{"compound": "pyrite-type RuSe2", "method": "DFT (r2SCAN)", "ΔHf [eV per atom]": -0.5, "expt.": "formation enthalpy = -162.1 kJ/mol (298.15 K, static decomposition pressures)"}